crystal & symmetry & case & method & remark & highest-frequency Γ mode without LO–TO splitting [cm⁻¹] & experiment \\
\hline
3C-SiC & F-43m & +1% biaxial strain in the (001) plane & DFT (PBE) & without LO-TO splitting & 766 & unstrained SiC (3C (zinc blende), F-43m): highest zone-centre phonon = 797.5 cm⁻¹ (292 K, FTIR reflectance) \\
PbBr2 & Cmce & - & DFT (LDA) & doubtful: a label or description may not fit the structure that was computed; without LO-TO splitting & 155 & - \\
magnesium telluride & F$\bar{4}$3m & - & DFT (PBE) & without LO-TO splitting & 230 & MgTe (phase not stated): zone-centre TO phonon = 235 cm⁻¹ (300 K, Raman spectroscopy) \\
1H-CaAlSi & - & under biaxial strain of +1.5% in the (0001) plane, other dimensions fixed & DFT (PBE) & without LO-TO splitting & 417 & - \\